Task: estimate the GLLB-SC result for Ge3Si3N8 (C2) (on the lattice of Zr3Si3N8).
Answer: mean electron effective mass 0.25 electron masses

Q: What does r²SCAN give for stishovite (silicon(IV) oxide) (P42/mnm) (-1.2% uniaxial strain along [110])?
A: The volume is 7.7 Å³ per atom.
In experiments on unstrained SiO2 (P42/mnm), the volume is 7.77 Å³/atom (diffraction).

Task: estimate the GGA-PBE result for Li2TaNbO6 (Amm2) (+4.5% biaxial strain in the (100) plane, other dimensions held).
Answer: mean distance to the nearest neighbour 1.937 Å, shortest distance from Li to its first shell of neighbours 2.064 Å and longest distance from Li to its first shell of neighbours 2.203 Å

Q: What does GGA-PBEsol give for cubic perovskite BaMoO3 (Pm-3m) (+2% biaxial strain in the (110) plane)?
A: The volume is 13.3 Å³ per atom.

Q: What does LDA give for SiGe (R-3m)?
A: The volume is 20.8 Å³ per atom.

Task: estimate the PET-MAD-S 1.6 (machine-learned potential) result for PbSnPF (Amm2) (remark: doubtful: it relaxed to a cell whose proportions differ from the given one's by over 8%).
Answer: formation energy -0.68 eV per atom

Q: What does PET-OMat-S (machine-learned potential) give for Ni5AuSn2 (Amm2) (-1.5% uniaxial strain along [010])?
A: The energy relative to the unstrained cell is 1.390 meV/atom and the uniaxial stress, positive in tension is -2.258 GPa.

Q: What does r²SCAN give for HfZr3O8 (I-42m)?
A: The calculated band gap is 4.74 eV.

Task: estimate the r²SCAN result for Hf2Ti2AlN3 (P63/mmc) (+2% biaxial strain in the (0001) plane).
Answer: strain normal to the (0001) plane -1.357 %

Q: What does PW91 give for Cd2STe (P-4m2)?
A: The volume is 30.3 Å³ per atom.

Task: estimate the PET-MAD-S 1.6 (machine-learned potential) result for HfAl (P4/mmm) (on the lattice of TiAl).
Answer: bulk modulus 172 GPa

Task: estimate the PET-OMat-S (machine-learned potential) result for CuPdNiSn (F-43m) (remark: without LO-TO splitting).
Answer: highest zone-center phonon frequency 191 cm⁻¹

Q: What does MACE-MPA-0 (machine-learned potential) give for In2GaAlO6 (R3) (+2.25% uniaxial strain along [0001], other dimensions held)?
A: The energy relative to the unstrained cell is 5.079 meV/atom and the uniaxial stress, positive in tension is 6.372 GPa.

Q: What does PET-OMat-S+D3(BJ) (machine-learned potential) give for InGa2P3 (C222)?
A: The lowest optical phonon at the zone centre (negative if imaginary) is 66.80 cm⁻¹.

Q: What does GGA-PBE give for platinum monosilicide (Pm-3m)?
A: The density of states within about 0.2 eV of the Fermi level is 0.353 states/eV per atom and the energy relative to the Pnma structure is 455.6 meV/atom.

Task: estimate the PBE+D3(BJ) result for demicheleite-(Br) (BiSBr) (Pnma) (+2.25% uniaxial strain along [010], other dimensions held).
Answer: energy relative to the unstrained cell 2.455 meV/atom and uniaxial stress, positive in tension 1.343 GPa